Q: What does r2SCAN+rVV10 give for CsCaHCl2 (space group P4/mmm)?
A: The average volume per atom is 26.9 Å³/atom.

Q: What does r2SCAN give for La2Ir2Ge2C (space group C2/m)?
A: The average volume per atom is 19.8 Å³/atom.

Q: What does r2SCAN give for Hf (space group P6_3/mmc, no. 194)?
A: The average volume per atom is 22.5 Å³/atom.

Task: estimate the r2SCAN result for Ta2Nb6V (space group P-1, no. 2).
Answer: average volume per atom 17.6 Å³/atom

Task: estimate the r2SCAN result for Rb2PdF5 (space group P4/mmm, no. 123).
Answer: average volume per atom 19.3 Å³/atom

Task: estimate the r2SCAN result for Sc2WMn5B2 (space group P4/mbm).
Answer: average volume per atom 12.8 Å³/atom

Task: estimate the r2SCAN+rVV10 result for C14H10N4O3 (space group P-1).
Answer: average volume per atom 9.4 Å³/atom

Q: What does r2SCAN give for LaHfCu10 (space group Pmmm, no. 47)?
A: The average volume per atom is 14.5 Å³/atom.

Task: estimate the r2SCAN+U result for BeNiPdO4 (space group Imma).
Answer: average volume per atom 9.3 Å³/atom

Task: estimate the r2SCAN result for Mg2Ni5AlB2 (space group P4/mbm).
Answer: average volume per atom 10.9 Å³/atom

Task: estimate the r2SCAN result for Y2VZnN (space group P4/mmm).
Answer: average volume per atom 18.7 Å³/atom

Q: What does r2SCAN give for BaAu5Si2 (space group Pnma, no. 62)?
A: The average volume per atom is 20.9 Å³/atom.

Q: What does r2SCAN give for V3B3C (space group Cmcm, no. 63)?
A: The average volume per atom is 8.5 Å³/atom.

Task: estimate the r2SCAN result for metanatrolite (Na2Al2Si3O10) (space group C2).
Answer: average volume per atom 12.5 Å³/atom
In the lab, it shows a volume of 12.96 Å³/atom (diffraction).

Q: What does r2SCAN give for FeNi6Pt5 (space group Immm, no. 71)?
A: The average volume per atom is 12.8 Å³/atom.

Q: What does r2SCAN+U+rVV10 give for CuNi2Br6 (space group P-1, no. 2)?
A: The average volume per atom is 24.0 Å³/atom.

Q: What does r2SCAN give for Au8Sn3 (space group C2/m, no. 12)?
A: The average volume per atom is 20.2 Å³/atom.

Task: estimate the r2SCAN result for Mg6RhSb2 (space group P-62m).
Answer: average volume per atom 21.7 Å³/atom

Task: estimate the r2SCAN result for Ca3(SeO3)2I2 (space group C2/c, no. 15).
Answer: average volume per atom 19.2 Å³/atom

Q: What does r2SCAN give for Nd3SbO7 (space group Cmcm, no. 63)?
A: The average volume per atom is 14.4 Å³/atom.

Q: What does r2SCAN give for BaNbS3 (space group Pm-3m)?
A: The average volume per atom is 23.2 Å³/atom.

Q: What does r2SCAN give for SrNiRuAs2 (space group I-4m2, no. 119)?
A: The average volume per atom is 19.3 Å³/atom.

Task: estimate the r2SCAN result for La3Mg3AuIn2 (space group P-62m, no. 189).
Answer: average volume per atom 27.7 Å³/atom

Task: estimate the r2SCAN result for CsReCl2F6 (space group P2_1/c, no. 14).
Answer: average volume per atom 21.1 Å³/atom